1. gallium nitride (GaN) (space group P63/mmc): PET-MAD-S 1.6+D3(BJ) (machine-learned potential) E_f -0.1 eV per atom [measured: GaN (P63mc): formation enthalpy = -37.7 kcal/mol (standard heat of formation extracted from N2 equilibrium pressure curve, equilibrium N2 pressure)]
2. Cd5Se2Te3 (space group I-4m2): HSE06 theoretical minimum vertical band gap 1.254 eV
3. Li2CdPd intermetallic (space group Fm-3m): GGA-PBE lowest zone-center optical phonon frequency (negative if imaginary) 100.1 cm^-1
4. Ir2GeSi (space group P21), +0.75% biaxial strain in the (001) plane: GGA-PBE longest Ge bond length in the first coordination shell 3.056 Å, ε_⊥ (normal to the (001) plane) -0.856 %
5. hafnium zirconium nitride (HfZrN2) (space group P-6m2), (11-20) plane strained biaxially by -3%: GGA-PBE electronic density of states near the Fermi level (within about 0.2 eV) 0.233 states/eV per atom, average in-plane normal stress (+ tensile, − compressive) -18.65 GPa
6. Co3VPO8 (space group C2/m): PBE+U lattice parameter along the a axis 11.47 Å, unit cell dimension b 6.018 Å, c-axis length 8.193 Å, conventional unit-cell parameter β 90.40 deg
7. BAl5N5P (space group P3m1): PET-OMAD-S (machine-learned potential) stiffness matrix element C44 89.72 GPa, Voigt-Reuss-Hill Poisson ratio ν_VRH 0.244, polycrystalline longitudinal elastic wave velocity v_l 10.15 km/s, polycrystalline transverse sound velocity 5.904 km/s, Debye characteristic temperature from elastic data 883.1 K
8. B20 CoSi (space group P213): vdW-DF (remark: without LO-TO splitting) top zone-centre optical mode 404 cm^-1 [measured: highest zone-centre phonon = 420 cm⁻¹ (single crystal, infrared reflectivity)]
9. cubic perovskite ZrPbO3, Pmmm initial structure: SevenNet-l3i5 (machine-learned potential) energy relative to the Pm-3m phase 0.00 meV atom⁻¹
10. GaCuOSe (space group R3m), at p = 3 GPa: WC volume 16 Å3/atom
11. Ga4In4SSe7 (space group Pm): PBEsol+D3(BJ) orientationally averaged effective hole mass (harmonic average) 0.139 m_0
12. lead hafnium titanium oxide (Pb2HfTiO6) (space group Imm2): GGA-PBEsol density ρ 9.330 g/cm3, average nearest-neighbour interatomic distance 2.041 Å, lattice parameter along the a axis 5.694 Å, unit cell dimension b 8.003 Å, c-axis length 5.755 Å, average of the 6 shortest interatomic distances from the Hf site 2.074 Å
13. Ni, ε = -2.25% along [110], all other strain components zero: RPBE electronic density of states near the Fermi level (within about 0.2 eV) 1.691 states/eV per atom, average Fermi velocity 2.786 10⁵ m/s, spin polarisation near the Fermi level -79.84 %, maximum atom-resolved spin moment 0.674 μB, ΔE vs. the undeformed cell 6.065 meV atom⁻¹, uniaxial stress (+ tensile, − compressive) -8.035 GPa [measured: unstrained Ni (Fm-3m): ordered moment = 0.6 μB (for Ni, reduced to saturation at 0 K)]
14. β-Zn2V2O7 (space group C2/m): SevenNet-l3i5 (machine-learned potential) volume 13 Å3/atom [measured: volume = 12.71 Å³/atom (diffraction)]
15. cesium rubidium cadmium fluoride (CsRbCd2F6) (space group Fm-3m), uniaxial [111] strain of -1%: HSE06@PBE theoretical E_g 5.1 eV
16. MgZnO2 (space group P-6m2), -0.5% biaxial strain in the (10-10) plane: PET-OMAD-S (machine-learned potential) ΔE vs. the undeformed cell 0.293 meV atom⁻¹, average in-plane normal stress (+ tensile, − compressive) -0.832 GPa
17. HfZr3O8 (space group C2/m), at 8 GPa: r²SCAN electron band mass 0.86 m_0
18. Ge3Si (space group P3m1), -4.5% biaxial strain in the (0001) plane: GGA-PBE volume 21 Å3/atom
19. Cu15Al4 intermetallic (space group P4/mmm), (001) plane strained biaxially by -3%: PET-MAD-S 1.6 (machine-learned potential) volume 12 Å3/atom
20. Ba3Ti2ZrO9 (space group Cmmm): GGA-PBE (remark: doubtful) orientationally averaged effective hole mass (harmonic average) 1.398 m_0
21. AlIn3 intermetallic (space group Pm-3m): RPBE (remark: doubtful) electronic density of states near the Fermi level (within about 0.2 eV) 0.509 states/eV per atom, average Fermi velocity 11.90 10⁵ m/s
22. zinc sulfide (ZnS2) (space group Pa-3): GGA-PBE lowest zone-center optical phonon frequency (negative if imaginary) 74.02 cm^-1
23. SnZn2GeO6 (space group R3), (0001) plane strained biaxially by +0.8%: MACE-MPA-0 (machine-learned potential) ΔE vs. the undeformed cell 1.570 meV atom⁻¹, average in-plane normal stress (+ tensile, − compressive) 2.886 GPa
24. Al2NP (space group P-6m2): r²SCAN (remark: doubtful: the gap is so narrow that the bands may be inverted) electron band mass 0.06 m_0